| compound | space group | case | observed | theory | plasma energy of the free electrons [eV] |
|---|---|---|---|---|---|
| LaCl (lanthanum monochloride) | P63/mmc | wavelength: 633, thickness: 10 | - | r2SCAN+rVV10, from the optical spectrum | 3.89 |
| MgZrS2 | P4/mmm | - | - | r2SCAN, from the optical spectrum | 5.05 |
| Ca2Pt2Ge | Immm | wavelength: 633, thickness: 10 | - | PBE, from the optical spectrum | 4.57 |
| OsO2Cl | Cmcm | - | - | r2SCAN, from the optical spectrum | 4.52 |
| Zr2CuSb3 | P-4m2 | - | - | r2SCAN+rVV10, from the optical spectrum | 3.62 |
| TlPd2Te2 | I4/mmm | wavelength: 633, thickness: 10 | - | PBE, from the optical spectrum | 4.61 |
| C40 NbSi2 | P6222 | - | plasma energy = 2.3 eV (Drude fit to optical constants) | r2SCAN+rVV10, from the optical spectrum | 3.45 |
| Ti2CdC | P63/mmc | wavelength: 800, thickness: 10 | - | PBEsol, from the optical spectrum | 4.07 |
| CaLuNi2As2 | P63/mmc | - | - | r2SCAN, from the optical spectrum | 3.72 |
| KAlGe | P4/nmm | - | - | r2SCAN+rVV10, from the optical spectrum | 1.98 |
| NaB2P2 | Pmm2 | wavelength: 633, thickness: 10 | - | PBEsol, from the optical spectrum | 4.56 |
| ScNiGa5 | P4/mmm | - | - | r2SCAN, from the optical spectrum | 5.74 |
| Ca2HgN | P63/mmc | - | - | r2SCAN+rVV10, from the optical spectrum | 4.54 |
| Li7Zn5Ge3 | P-43m | wavelength: 633, thickness: 10 | - | PBEsol, from the optical spectrum | 4.85 |
| Ti2GaN MAX phase | - | - | - | r2SCAN+rVV10, from the optical spectrum | 3.79 |
| PdPtBi4 | P4/mmm | - | - | r2SCAN+rVV10, from the optical spectrum | 5.64 |
| Sc2HfHg3C2 | P-3m1 | - | - | r2SCAN+rVV10, from the optical spectrum | 4.37 |
| YNiAl2 | Cmcm | - | - | r2SCAN, from the optical spectrum | 3.93 |
| BaPdGe | P213 | - | - | r2SCAN, from the optical spectrum | 2.13 |
| BaInSn2 | P4/mmm | - | - | r2SCAN, from the optical spectrum | 6.41 |
| Y2TcRu2Al | C2/m | wavelength: 450, thickness: 10 | - | PBEsol, from the optical spectrum | 4.31 |
| KNaAu | Pnma | - | - | r2SCAN, from the optical spectrum | 2.82 |
| 1T-palladium ditelluride | - | - | plasma energy = 4.5 eV (roughly, in the basal plane, at a low temperature, from the optical conductivity's spectral weight, on a single crystal) | r2SCAN, from the optical spectrum | 5.35 |
| Ta2Si2CN4 | P-3m1 | wavelength: 633, thickness: 10 | - | r2SCAN, from the optical spectrum | 4.21 |
| L12 LuPt3 | Pm-3m | - | - | r2SCAN, from the optical spectrum | 5.02 |
| BaYTe2 | P63/mmc | - | - | r2SCAN, from the optical spectrum | 3.26 |
| Lu7Pd2Te2 | Imm2 | - | - | r2SCAN, from the optical spectrum | 2.14 |
| Li2PdSb | F-43m | - | - | r2SCAN, from the optical spectrum | 6.01 |
| In3Se4 | R-3m | - | - | r2SCAN+rVV10, from the optical spectrum | 3.38 |
| BaSn3 | Pm-3m | - | - | r2SCAN, from the optical spectrum | 4.42 |
| PbHf2N3 | R-3m | - | - | r2SCAN+rVV10, from the optical spectrum | 3.95 |
| Sr2CdZn3 | P-6m2 | wavelength: 555, thickness: 10 | - | PBEsol, from the optical spectrum | 5.56 |